Computed values

monoclinic TaAu$_{5}$ [C2/m], (001) biaxial strain, ε = +1.5% by DFT (r2SCAN) => computed band-gap energy 0.0 eV
orthorhombic CsRbAgSb [Ama2], (001) biaxial strain, ε = +1.5% by DFT (r2SCAN) => a 6.822 angstrom, b-axis length 8.613 angstrom, unit cell dimension c 11.27 angstrom, ρ 4.492 g cm⁻³, avg. NN distance r$_{NN}$ 3.246 angstrom, minimum distance from Ag to its nearest neighbors 2.708 angstrom
SnHg2TeSSe [P21] by DFT-PBEsol => directional harmonic mean hole mass ⟨1/m$_{h}$*⟩⁻¹ 0.554 mₑ
tetragonal Ga$_{2}$Al$_{3}$As$_{5}$ [I-4m2] by DFT-PBEsol (remark: doubtful) => direction-averaged optical dielectric constant 10.98, n$_{∞}$ (orientational average) 3.313
orthorhombic Cr$_{4}$N [Cmmm] by HISS (remark: doubtful: it relaxed to a cell whose proportions differ from the given one's by over 8%) => computed band-gap energy 0.0 eV
SrZnO2 [Pnma] by DFT (r2SCAN) => V/N 14 Å³/atom; vs experiment: volume 13.90 Å³/atom (diffraction)
rhombohedral CaMgAsCl [R-3m], under 1.5 GPa by rVV10 => lowest optical-branch frequency at the BZ center (negative for an imaginary mode) 80.34 cm-1
tetragonal Al$_{4}$P$_{3}$As [I-42m] by DFT-PBEsol (remark: without LO-TO splitting) => highest optical phonon frequency at Γ 428 cm-1
NiSbO2 [C2221], +2% uniaxial strain along [100] by DFT (r2SCAN) => computed band-gap energy 0.0 eV
Ag4Zn2Ga [Cmmm] by PET-OMat-S (machine-learned potential) => bulk elastic modulus 76 GPa
hexagonal Zr$_{6}$HfAl [P-6m2] by optB88-vdW => formation energy -0.1 eV atom⁻¹
ZrAu2Ga [Fm-3m], on the lattice of ZrCu2Ga by DFT-PBEsol => density of states within about 0.2 eV of the Fermi energy 0.301 states/eV per atom, intraband plasma frequency ω$_{p}$ (isotropic average) 6.074 eV, (ρλ)_avg over directions 11.79 10⁻¹⁶ Ω m²
rhombohedral Na$_{4}$BaP$_{2}$ [R-3m] by hybrid DFT (HSE06) => computed direct gap E$_{g}$,dir 1.582 eV
orthorhombic palladium monosilicide, (001) biaxial strain, ε = -2% by PET-OMAD-S (machine-learned potential) (remark: without LO-TO splitting) => highest optical phonon frequency at Γ 386 cm-1
Ta2Ti4C3N3 [P3m1] by DFT-PBEsol => elastic tensor component C$_{33}$ 602.7 GPa, elastic tensor component C$_{44}$ 112.7 GPa, Poisson's ratio (Hill) 0.265, aggregate compressional wave velocity V$_{P}$ 7.659 km/s, speed of sound (shear waves, polycrystal) 4.332 km/s, Debye temperature from elastic wave velocities 665.3 K
cubic Zr$_{6}$SnSi [Pm-3] by MS-B86bl => computed band-gap energy 0.0 eV
rhombohedral ScGa$_{3}$Se$_{2}$Te$_{4}$ [R3m], lattice parameters set to ScSb$_{3}$Se$_{2}$Te$_{4}$ values by r²SCAN+rVV10 => computed band-gap energy 0.0 eV
tetragonal CuMnAs [P4/nmm] by BLYP (remark: not the ground state) => total magnetic moment per atom 0.9 μ_B/atom
Ti6PdSb [Pm-3] by DFT-PBEsol => V/N 16 Å³/atom
ZrTi2VN4 [R3m] by DFT (LDA) => computed band-gap energy 0.0 eV
monoclinic InAlSe$_{2}$ [Cc] by mTASK => directional harmonic mean hole mass ⟨1/m$_{h}$*⟩⁻¹ 0.566 mₑ
tetragonal CaTiAu$_{2}$Ge [I-4m2] by PET-OMat-S (machine-learned potential) => lowest optical-branch frequency at the BZ center (negative for an imaginary mode) 62.82 cm-1
orthorhombic InAl$_{4}$Sb$_{5}$ [Imm2] by PET-OMAD-S (machine-learned potential) => Debye temperature from elastic wave velocities 255.8 K
tetragonal In$_{2}$AlAsSb$_{2}$ [I-4m2], (001) biaxial strain, ε = +1.5% by hybrid DFT (HSE06) => computed direct gap E$_{g}$,dir 0.607 eV
tetragonal HfTiCu [P4/nmm] by hybrid DFT (HSE06) => density of states within about 0.2 eV of the Fermi energy 0.379 states/eV per atom
CrB-type scandium monosilicide [Cmcm], under 7.5 GPa by HSEsol => lowest optical-branch frequency at the BZ center (negative for an imaginary mode) 209.6 cm-1
aluminum antimonide, uniaxial strain ∥ [111]: -1% by revPBE0 => computed direct gap E$_{g}$,dir 2.876 eV; vs experiment: unstrained AlSb (zincblende, F-43m): smallest direct gap 2.3 eV (295 K, critical point E0, electroreflectance)
trigonal Zn$_{2}$Hg$_{4}$Se$_{5}$Te [P3m1] by DFT (r2SCAN) => V/N 28 Å³/atom
Li2ZnGeS4 [I-42m] by TASK => directional harmonic mean hole mass ⟨1/m$_{h}$*⟩⁻¹ 1.418 mₑ
monoclinic CaMnS$_{2}$O$_{8}$ [C2/m] by LDA+U => total magnetic moment per atom 0.4 μ_B/atom
monoclinic K$_{2}$CdSnS$_{4}$ [C2] by r²SCAN+D3(BJ) => V/N 28 Å³/atom
SrAs2O6 [C2/m] by DFT-PBEsol => static dielectric constant 25